Calculated properties

Within PET-OMat-S (machine-learned potential), Al2Ga3Sb3Se3 (Pmm2, no. 25) is found to have an average volume per atom of 29.4 Å³/atom.
Ta2Nb3VGe4 (Amm2) was studied in PET-OMAD-S (machine-learned potential), where its average volume per atom equals 15.9 Å³/atom.
Within DFT (PBEsol), BaRhTeO6 (P312) is found to have an average volume per atom of 15.2 Å³/atom.
Within DFT (PBEsol), AgHg2GaSe4 (Ama2) is found to have an average volume per atom of 26.6 Å³/atom.
Within SG4, Ca2Cu3AlSn4 (P-4m2) is found to have an average volume per atom of 21.2 Å³/atom.
Within r2SCAN meta-GGA, YHf2Zr3N6 (C2/m, no. 12) is found to have an average volume per atom of 12.3 Å³/atom.
Within r2SCAN meta-GGA, NbP2 (C2/m, no. 12) is found to have an average volume per atom of 16.0 Å³/atom.
Within HSE06 hybrid DFT, BaTaO3 (Pm-3m, no. 221) is found to have an average volume per atom of 13.6 Å³/atom.
ScPdGa (Pnma) was studied in r2SCAN meta-GGA, where its average volume per atom equals 17.2 Å³/atom.
Within r2SCAN meta-GGA, RuNi2Al3 (P4/mmm) is found to have an average volume per atom of 12.3 Å³/atom.
Within PET-OMAD-S (machine-learned potential), Cu4Si2SeS5 (Cm, no. 8) is found to have an average volume per atom of 17.6 Å³/atom.
In the lab, CdO (Fm-3m) shows a volume of 12.94 Å³/atom (diffraction). CdO (Fm-3m) was studied in SevenNet-0 (machine-learned potential), where its average volume per atom equals 13.7 Å³/atom.
YMoN3 (P21/m) was studied in r2SCAN meta-GGA, where its average volume per atom equals 15.4 Å³/atom.
Mo4S2Te5Se (Pm, no. 6) was studied in r²SCAN+rVV10, where its average volume per atom equals 23.2 Å³/atom.
La5NO2SeS3 (Cm, no. 8) was studied in r2SCAN meta-GGA, where its average volume per atom equals 22.7 Å³/atom.
Pb3MgZnSn3S8 (Cm, no. 8) was studied in DFT (PBEsol), where its average volume per atom equals 22.5 Å³/atom.